Compound & Symmetry & Case & Theory & Remark & Highest-frequency Γ mode without LO–TO splitting [cm^-1] & measured \\
\hline
calcium indium oxide (Ca$_{2}$In$_{2}$O$_{5}$) & #25 & - & PBEsol & without LO-TO splitting & 712 & - \\
In2GaP3 & Imm2 & +6.75% shear strain between [010] and [001] & MACE-MPA-0 (machine-learned potential) & without LO-TO splitting & 338 & - \\
rutile ruthenia & - & - & PBE & without LO-TO splitting & 693 & highest zone-centre phonon 715 cm⁻¹ (rutile, B2g, highest of Raman-active modes only, Raman scattering) \\
intermetallic Fe$_{6}$PtNi & #123 & - & PET-OMat-S (machine-learned potential) & doubtful: it relaxed to a cell whose proportions differ from the given one's by over 8%; without LO-TO splitting & 289 & - \\
ordered Sc$_{0.6}$In$_{0.4}$N & #166 & - & PET-OMat-S+D3(BJ) (machine-learned potential) & without LO-TO splitting & 641 & - \\
ferroelectric lithium metaniobate & #161 & uniaxial [1$\bar{1}$00] strain of -3%, laterally clamped & PBEsol & without LO-TO splitting & 886 & unstrained LiNbO3 (R-3): highest zone-centre phonon 738 cm⁻¹ (powder, Raman scattering) \\
chromium cobalt boride (CrCoB$_{8}$) & #12 & - & PET-OMat-S (machine-learned potential) & without LO-TO splitting & 922 & - \\
ScAuSTe & #25 & - & PET-OMAD-S (machine-learned potential) & without LO-TO splitting & 344 & - \\
Sc$_{3}$C$_{2}$F & #164 & - & SevenNet-0 (machine-learned potential) & without LO-TO splitting & 634 & - \\
intermetallic Co$_{2}$PtNi & #47 & - & PET-OMat-S (machine-learned potential) & without LO-TO splitting & 239 & - \\
K2NbBiO6 & Fm-3m & - & MACE-MPA-0 (machine-learned potential) & without LO-TO splitting & 746 & - \\
dibismuth triselenide (Bi$_{2}$Se$_{3}$) & - & nanosheet & PET-OMAD-S+D3(BJ) (machine-learned potential) & without LO-TO splitting & 199 & - \\
CdNiO2 & R-3m & - & CHGNet 0.3.0 (machine-learned potential) & without LO-TO splitting & 398 & - \\
niobium tungsten selenide (NbWSe$_{4}$) & #164 & - & GFN1-xTB (tight binding) & without LO-TO splitting & 303 & - \\
Co2P & Fm-3m & +1.5% biaxial strain in the (001) plane & PBEsol & without LO-TO splitting & 402 & - \\
In$_{2}$Ga$_{3}$P$_{3}$As$_{2}$ & #8 & - & PBE & without LO-TO splitting & 349 & - \\
ZrPtSi & F-43m & on the lattice of TiPtSi & optB88-vdW & without LO-TO splitting & 315 & - \\
yttrium bismuth vanadium oxide (YBiV$_{2}$O$_{8}$) & #82 & - & PBE & without LO-TO splitting & 802 & - \\
HfSn3S8 & R-3m & - & PBE & without LO-TO splitting & 321 & - \\
ordered Zn$_{0.5}$Hg$_{0.5}$S & #115 & - & PET-MAD-S 1.6+D3(BJ) (machine-learned potential) & without LO-TO splitting & 306 & - \\
CuPt-ordered Ga$_{0.5}$Al$_{0.5}$As & - & - & PET-MAD-S 1.6 (machine-learned potential) & without LO-TO splitting & 362 & - \\
SnSSe & - & nanosheet, both in-plane lattice constants changed by +1.2% & MACE-MPA-0 (machine-learned potential) & without LO-TO splitting & 286 & - \\
Zn$_{3}$In$_{2}$GeO$_{8}$ & #8 & - & SevenNet-0 (machine-learned potential) & without LO-TO splitting & 711 & - \\
SiGe$_{5}$ & #119 & at a pressure of 1.5 GPa & PBEsol & without LO-TO splitting & 401 & - \\
B$_{3}$P$_{2}$As & #119 & -1% strain applied along the [100] axis & GFN1-xTB (tight binding) & without LO-TO splitting & 771 & - \\
scandium indium nitride (Sc$_{6}$InN$_{7}$) & #12 & - & MACE-MPA-0 (machine-learned potential) & without LO-TO splitting & 600 & - \\
GaAlNAs & #156 & +2% biaxial strain parallel to (0001) & SevenNet-0 (machine-learned potential) & without LO-TO splitting & 607 & - \\
Sb3GaPAs3 & Pmm2 & - & LDA & without LO-TO splitting & 301 & - \\
Sn$_{6}$C$_{5}$Ge & #157 & - & MACE-MPA-0 (machine-learned potential) & without LO-TO splitting & 486 & - \\
ordered InSb$_{0.8}$As$_{0.2}$ & #44 & - & PBE & without LO-TO splitting & 194 & - \\
zirconium(III) nitride (ZrN) & #194 & - & PBEsol & without LO-TO splitting & 640 & - \\
Ag3In & P-3m1 & +2.4% biaxial strain in the (0001) plane, other dimensions held & LDA & without LO-TO splitting & 175 & - \\